* Au3Sb4Y3 (space group I-43d): HSE06 calculated smallest direct band-gap energy Eg,dir 1.13 eV
* LuVIr2SbAs (space group P-4m2): HSE06 calculated smallest direct band-gap energy Eg,dir 1.47 eV, ρ 11.82 g/cm³, formation energy with respect to competing phases 133 meV/atom
* Al2GeTe (space group I-42d): HSE06+D3 calculated smallest direct band-gap energy Eg,dir 1.56 eV, calculated E_gap with SO coupling 1.40 eV, ρ 4.10 g/cm³, formation energy with respect to competing phases 25 meV/atom
* AgBO4Zn2 (space group I-42m): HSE06 calculated smallest direct band-gap energy Eg,dir 3.06 eV, calculated E_gap with SO coupling 2.05 eV, ρ 6.22 g/cm³, formation energy with respect to competing phases 59 meV/atom
* tetragonal Ge2O7Y2: HSE06 calculated smallest direct band-gap energy Eg,dir 5.87 eV
* wurtzite AlAs (space group P6_3mc): HSEsol calculated smallest direct band-gap energy Eg,dir 2.50 eV, ρ 3.75 g/cm³ [measured: AlAs (cubic, F-43m): density = 3.76 g/cm³ (300 K); AlAs (zincblende, F-43m): smallest direct gap = 3.0 eV]
* Na3Li2SbO5 (space group C2/m): HSE06 calculated smallest direct band-gap energy Eg,dir 4.34 eV
* KS3U (space group Pnma): HSEsol calculated smallest direct band-gap energy Eg,dir 1.82 eV, calculated E_gap with SO coupling 1.45 eV, ρ 4.73 g/cm³, formation energy with respect to competing phases 57 meV/atom
* cubic Hf3N4 (space group I-43d): HSE06 calculated smallest direct band-gap energy Eg,dir 1.95 eV, calculated E_gap with SO coupling 1.83 eV, ρ 13.08 g/cm³, formation energy with respect to competing phases 84 meV/atom [measured: band gap = 2.05 eV (soft X-ray absorption and emission spectroscopy), band gap = 1.8 eV (cubic Th3P4 type, nearly direct; spectroscopy combined with theory, soft X-ray spectroscopy), density = 13.06 g/cm³ (cubic (c-Hf3N4))]
* alpha-PbO2-type O2Sn: HSE06 calculated smallest direct band-gap energy Eg,dir 3.21 eV, calculated E_gap with SO coupling 3.22 eV [measured: O2Sn (Pbcn): band gap = 3.74 eV (film, optical transmission)]
* Cd4S3Se (space group I-42m): HSE06 calculated smallest direct band-gap energy Eg,dir 1.91 eV, calculated E_gap with SO coupling 1.86 eV, ρ 4.93 g/cm³, formation energy with respect to competing phases 6 meV/atom
* F6MgSn (space group R-3): HSE06 calculated smallest direct band-gap energy Eg,dir 7.80 eV
* Al2F7In (space group Pmc2_1): HSE06 calculated smallest direct band-gap energy Eg,dir 3.76 eV
* Al2As2CaSi2 (space group R-3m): HSE06 calculated smallest direct band-gap energy Eg,dir 1.97 eV
* In4Ga4GeSiTe8 (space group P-4): HSE06 calculated smallest direct band-gap energy Eg,dir 1.63 eV
* O6P2V (space group C2/c): r2SCAN+U calculated smallest direct band-gap energy Eg,dir 3.20 eV
* Rb2GeCl6 (space group Fm-3m): HSE06 calculated smallest direct band-gap energy Eg,dir 3.26 eV, calculated E_gap with SO coupling 3.24 eV
* Cs2HfMgO4 (space group I-4): PBE0 calculated smallest direct band-gap energy Eg,dir 5.84 eV, ρ 5.42 g/cm³, formation energy with respect to competing phases 58 meV/atom
* Mo2O8Sn (space group P2_13): r²SCAN calculated smallest direct band-gap energy Eg,dir 4.34 eV
* TiO2(B) (space group C2/m): r²SCAN calculated smallest direct band-gap energy Eg,dir 3.39 eV [measured: TiO2 (anatase, I41/amd): smallest direct gap = 3.5 eV]
* HfO2 (space group C2/m): r²SCAN calculated smallest direct band-gap energy Eg,dir 5.75 eV [measured: HfO2 (monoclinic, P21/c): smallest direct gap = 5.61 eV (powder, 300 K, diffuse reflectance)]
* wurtzite GaP (space group P63mc): HSE06 calculated smallest direct band-gap energy Eg,dir 2.12 eV, calculated E_gap with SO coupling 2.09 eV, ρ 4.09 g/cm³, formation energy with respect to competing phases 10 meV/atom [measured: GaP (P63mc): band gap = 2.19 eV (nanostructure, film, 10 K, photoluminescence excitation); GaP (cubic -43m, F-43m): density = 4130 kg/m³]
* Be2C2Mo (space group P6_3/mmc): HSE06 calculated smallest direct band-gap energy Eg,dir 0.17 eV
* IO6Si3 (space group C2/m): r²SCAN calculated smallest direct band-gap energy Eg,dir 1.58 eV